Computed values

Ga2PAs (R-3m, rhombohedral) by DFT-HSE06 => computed bandgap 1.1 eV; vs observed: Ga2PAs (alloy, F-43m): band gap 2.0 eV (300 K)
BeHg4S5 (I-4, tetragonal) by DFT-HSE06 => enthalpy of formation -0.4 eV/atom